GGA-PBEsol gives BaMo6S8 Chevrel phase a mean atomic volume of 19 Å3/atom. In experiments on it, the volume is 19.54 Å³/atom (177 K, diffraction).
PET-OMat-S (machine-learned potential) gives ordered Sn0.125Ge0.25Si0.625 (P3m1) (-0.8% biaxial strain in the (0001) plane) a mean atomic volume of 23 Å3/atom.